First-principles data

Compound & Space group & Theory & Computed bandgap energy [eV] & experimental value \\
\hline
RbAuSnSe3 & P4cc, tetragonal & HSE06 & 2.32 & - \\
Sr7Pd24ZrO32 & Im-3, cubic & HSE06 & 0.00 & - \\
wolframite-type gallium tantalate & P2/c, monoclinic & DD-r2SCANH with spin-orbit coupling & 6.02 & band gap 4.61 eV (powder, diffuse reflectance) \\
Sc6AsSe3 & P21/m, monoclinic & HSE06 & 0.00 & - \\
CaY2O4 & Pnma, orthorhombic & HSE06 & 5.31 & - \\
Ge2SiAs3 & C2/m, monoclinic & HSE06 & 1.06 & - \\
Lu7Y8WO20(O2)6 & P1, triclinic & HSE06 & 1.89 & - \\
ZrTi7V16O56 & R-3, rhombohedral & r2SCAN & 2.51 & - \\
ZnAl2GeN4 & Pmn21 & HSE06 & 4.46 & - \\
Cu2HgSiSe3S & Cm & r2SCAN & 0.37 & - \\
half-Heusler ZrNiPb & - & r2SCAN+rVV10 & 0.46 & - \\
In18Mo2O30(SO6) & P-3, trigonal & HSE06 & 3.00 & - \\
CaTeO4 & P2/c & HSE06 & 3.89 & - \\
Ga7Si8AsO28 & P1, triclinic & HSE06 & 4.72 & - \\
Ba2ZnAs2 & Ibam, orthorhombic & G0W0 with spin-orbit coupling & 1.32 & - \\
GeSi26C27 & F-43m, cubic & r2SCANh & 2.29 & - \\